CsCl-type YbIr: theory against experiment

### Volume
| source | value | notes |
|---|---|---|
| N12 | 17.77 Å³/atom | calculated |
| GGA-PBEsol | 18.39 Å³/atom | calculated |
| PET-OMat-S (machine-learned potential) | 19.15 Å³/atom | calculated |
| GGA-PBE | 19.39 Å³/atom | calculated |
| r²SCAN | 18.91 Å³/atom | calculated |
| lab | 18.73 Å³/atom | diffraction |

### Lattice constant a
| source | value | notes |
|---|---|---|
| r²SCAN | 3.355 Å | calculated |
| lab | 3.346 Å | diffraction |